First-principles data

We ran HSE06 on Y3Mo(PO4)4 (P1) and found that its calculated band gap is 4.04 eV. We ran HSE06 on K4SiO4 (P2_1/c) and found that its calculated band gap is 4.79 eV. When WTe4O5F20 (P-1) is calculated with G0W0 with spin-orbit coupling, the calculated band gap is 6.85 eV. We ran r2SCAN on WNbTiBi5O15 (C2) and found that its calculated band gap is 2.26 eV. We ran HSE06 on cubic perovskite CsHgF3 (Pm-3m) and found that its calculated band gap is 2.43 eV. When As4SeS2 (R-3m) is calculated with r2SCAN+D4 (remark: without spin-orbit coupling), the calculated band gap is 0.00 eV. We ran HSE06 with spin-orbit coupling on CaGeO3 wollastonite (P-1) and found that its calculated band gap is 5.42 eV. In experiments on BP (zinc blende, F-43m), the band gap is 2.0 eV. When wurtzite BP is calculated with HSE06, the calculated band gap is 1.69 eV. When GaInHgS4 (hexagonal) is measured, the band gap is 2.41 eV. When GaInHgS4 (I-4) is calculated with HSE06, the calculated band gap is 2.38 eV. We ran PBE0 on Sn7Ti8NiF48 (Fm-3m) and found that its calculated band gap is 4.66 eV. When Zr15CoO32 (P1) is calculated with HSE06, the calculated band gap is 1.39 eV. Experiment gives AlGaO3 (alloy, R-3c) a band gap of 6.45 eV (film, XPS energy-loss onset). We ran HSE06 on monoclinic AlGaO3 (C2/m) and found that its calculated band gap is 5.20 eV. When AlYSe3 (P2_1/c) is calculated with HSE06, the calculated band gap is 2.61 eV. We ran HSE06 on double perovskite TiMgNd2O6 (remark: 4f levels left out) and found that its calculated band gap is 5.04 eV. We ran HSE06 on NiSi8As8S7 (P1) and found that its calculated band gap is 1.04 eV. When Zr3Sb4O12 (Ccc2) is calculated with HSE06, the calculated band gap is 3.86 eV. We ran GW (G0W0 from r2SCAN) on tetragonal zircon VBiO4 (I4_1/amd) (start: r²SCAN) and found that its calculated band gap is 4.30 eV. When Hf3Sc4O12 (P-1) is calculated with HSE06, the calculated band gap is 5.99 eV. We ran r2SCAN on ordered AlSb0.5As0.5 (I-42d) and found that its calculated band gap is 1.58 eV. When Pt2Cu2Be (I4/mmm) is calculated with r2SCAN, the calculated band gap is 0.00 eV. We ran DD-r2SCANH with spin-orbit coupling on ordered Cd0.75Zn0.25Se (P-43m) and found that its calculated band gap is 1.87 eV. We ran r2SCANh on In2SrAs2 (P6_3/mmc) and found that its calculated band gap is 0.43 eV. We ran r2SCAN on Pt7Ge (Fm-3m) and found that its calculated band gap is 0.00 eV. When CdSe (F-43m) is measured, the band gap is 1.7 eV (zincblende, 300 K). We ran DD-RSH-CAM with spin-orbit coupling on sphalerite-type CdSe and found that its calculated band gap is 1.88 eV.